How well do first-principles methods describe BBr3 (P63/m)?

Lattice constant a
- calculated, DFT (r2SCAN): 9.292 Å
- calculated, HSE06+D3: 6.669 Å
- lab: 6.406 Å (BCl3 type, 90 K)

Volume
- calculated, r2SCAN+D4: 30.98 Å³/atom
- calculated, DFT (r2SCAN): 29.37 Å³/atom
- calculated, PBEsol+D3: 28.11 Å³/atom
- calculated, PET-OMAD-S+D3(BJ) (machine-learned potential): 27.51 Å³/atom
- calculated, r2SCAN+D3(BJ): 30.63 Å³/atom
- calculated, rVV10: 29.42 Å³/atom
- calculated, vdW-DF-cx: 27.41 Å³/atom
- calculated, HSE06+D3: 34.83 Å³/atom
- calculated, r2SCAN+rVV10: 29.7 Å³/atom
- lab: 30.65 Å³/atom (diffraction)

Lattice constant c
- calculated, HSE06+D3: 7.234 Å
- calculated, DFT (r2SCAN): 3.142 Å
- lab: 6.864 Å (BCl3 type, 90 K)
- lab: 6.847 Å (diffraction)